Calculations on Cl1 O1 Sr1 (C2/m) (on the lattice of CaOCl) with rVV10 (remark: without LO-TO splitting) yield a highest-frequency Γ mode without LO–TO splitting of 838 cm^-1.
With PET-OMAD-S (machine-learned potential), we obtain for Cu1 Sn2 (I4/mcm) (remark: without LO-TO splitting) a highest-frequency Γ mode without LO–TO splitting of 142 cm^-1.
Calculations on Ag1 Ga6 Pt1 (P-6m2) with PBEsol (remark: without LO-TO splitting) yield a highest-frequency Γ mode without LO–TO splitting of 188 cm^-1.
Calculations on Al1 Ga1 Pb1 Se4 (P4/nbm) (on the lattice of PbGaAlS4) with HSE06 (remark: without LO-TO splitting) yield a highest-frequency Γ mode without LO–TO splitting of 419 cm^-1.
With r2SCAN, we obtain for Zn5Se4Te (I-4m2) (+2% biaxial strain in the (100) plane, other dimensions held) (remark: without LO-TO splitting) a highest-frequency Γ mode without LO–TO splitting of 225 cm^-1.
With SevenNet-0+D3(BJ) (machine-learned potential), we obtain for InGaBi2S2 (Cm) (+2.25% shear strain between [001] and [010]) (remark: without LO-TO splitting) a highest-frequency Γ mode without LO–TO splitting of 278 cm^-1.
Calculations on CsOsF6 (cesium hexafluoroosmate(V)) (R-3) (-3% uniaxial strain along [1-100]) with PET-OMat-S (machine-learned potential) (remark: without LO-TO splitting) yield a highest-frequency Γ mode without LO–TO splitting of 630 cm^-1.
Calculations on In2 N4 Sc1 Y1 (I-4m2) with PBEsol (remark: without LO-TO splitting) yield a highest-frequency Γ mode without LO–TO splitting of 525 cm^-1.
Calculations on As2 Se1 Te2 (R-3m) with rev-vdW-DF2 (remark: without LO-TO splitting) yield a highest-frequency Γ mode without LO–TO splitting of 214 cm^-1.
With PET-OMAD-S+D3(BJ) (machine-learned potential), we obtain for ordered Hg0.6Zn0.4Te (I-4m2) (+1.2% uniaxial strain along [001]) (remark: without LO-TO splitting) a highest-frequency Γ mode without LO–TO splitting of 192 cm^-1.
With PET-OMAD-S (machine-learned potential), we obtain for Al1 Cu1 Pd1 Rh1 (F-43m) (+3% biaxial strain in the (111) plane) (remark: without LO-TO splitting) a highest-frequency Γ mode without LO–TO splitting of 309 cm^-1.
With r2SCAN, we obtain for Hf2TiSiO8 (I-4m2) (at 9 GPa) (remark: without LO-TO splitting) a highest-frequency Γ mode without LO–TO splitting of 1019 cm^-1.
Calculations on Hg1 Pb3 S2 Se2 (R3m) with r2SCAN (remark: without LO-TO splitting) yield a highest-frequency Γ mode without LO–TO splitting of 225 cm^-1.
Calculations on ordered K2Te0.5Se0.5 (P4/mmm) (on the lattice of Rb4TeSe) with PBEsol (remark: without LO-TO splitting) yield a highest-frequency Γ mode without LO–TO splitting of 129 cm^-1.
With r2SCAN, we obtain for ordered Sr0.2Ca0.8O (C2/m) (+1.6% biaxial strain in the (001) plane) (remark: without LO-TO splitting) a highest-frequency Γ mode without LO–TO splitting of 474 cm^-1.
With PBEsol, we obtain for Bi2 O6 Sr1 (P-31m) (+4.5% biaxial strain in the (10-10) plane, other dimensions held) (remark: without LO-TO splitting) a highest-frequency Γ mode without LO–TO splitting of 523 cm^-1.
Calculations on NbMoCN (P-6m2) with PET-OMat-S (machine-learned potential) (remark: without LO-TO splitting) yield a highest-frequency Γ mode without LO–TO splitting of 596 cm^-1.
With SevenNet-0 (machine-learned potential), we obtain for La3 Sb2 Te1 (P-3m1) (remark: without LO-TO splitting) a highest-frequency Γ mode without LO–TO splitting of 131 cm^-1.
Calculations on Al1 Cu1 Ni1 Zr1 (F-43m) (+1.5% biaxial strain in the (001) plane) with HSE06 (remark: without LO-TO splitting) yield a highest-frequency Γ mode without LO–TO splitting of 285 cm^-1.
With r2SCAN, we obtain for Hf3 N3 Ta1 (R3m) (on the lattice of Hf3ZrN3) (remark: without LO-TO splitting) a highest-frequency Γ mode without LO–TO splitting of 533 cm^-1.
Calculations on Au1 K1 P1 Rb1 (Ama2) with MACE-MPA-0 (machine-learned potential) (remark: doubtful: it relaxed to a cell whose proportions differ from the given one's by over 8%; without LO-TO splitting) yield a highest-frequency Γ mode without LO–TO splitting of 291 cm^-1.
With PET-OMAD-S (machine-learned potential), we obtain for Al3 As4 Sb1 (P3m1) (remark: without LO-TO splitting) a highest-frequency Γ mode without LO–TO splitting of 363 cm^-1.
With HSE06, we obtain for Ag2 Cu3 Pt1 (P-6m2) (remark: without LO-TO splitting) a highest-frequency Γ mode without LO–TO splitting of 204 cm^-1.
Calculations on Co3 Fe2 Pd1 (P4mm) with r2SCAN (remark: without LO-TO splitting) yield a highest-frequency Γ mode without LO–TO splitting of 282 cm^-1.
Calculations on Ge1 Nb2 O8 Sr1 (C2/m) (-2% biaxial strain in the (001) plane) with HSE06 (remark: without LO-TO splitting) yield a highest-frequency Γ mode without LO–TO splitting of 945 cm^-1.
Calculations on Ca2 S4 Th1 (Cmmm) (-1.5% uniaxial strain along [001]) with r2SCAN+D3(BJ)-ATM (remark: without LO-TO splitting) yield a highest-frequency Γ mode without LO–TO splitting of 290 cm^-1.
Calculations on InP (indium phosphide) with vdW-DF-cx (remark: without LO-TO splitting) yield a highest-frequency Γ mode without LO–TO splitting of 298 cm^-1. In experiments on it, the highest zone-centre phonon is 308.2 cm⁻¹ (zincblende, 4.2 K, quoted from earlier work).
With PET-MAD-S 1.6 (machine-learned potential), we obtain for Al6 Nb1 V1 (P4/mmm) (remark: without LO-TO splitting) a highest-frequency Γ mode without LO–TO splitting of 378 cm^-1.
With HSE06, we obtain for Sn1 Ti6 Zn1 (Pm-3) (remark: without LO-TO splitting) a highest-frequency Γ mode without LO–TO splitting of 358 cm^-1.
With PBEsol, we obtain for Ag1 Au1 Sn1 (P4/nmm) (remark: without LO-TO splitting) a highest-frequency Γ mode without LO–TO splitting of 147 cm^-1.
With PBEsol, we obtain for NaScRuH6 (F-43m) (on the lattice of NaYRuH6) (remark: without LO-TO splitting) a highest-frequency Γ mode without LO–TO splitting of 1842 cm^-1.
Calculations on F6 Na1 Ru1 (P312) with r2SCAN (remark: without LO-TO splitting) yield a highest-frequency Γ mode without LO–TO splitting of 658 cm^-1.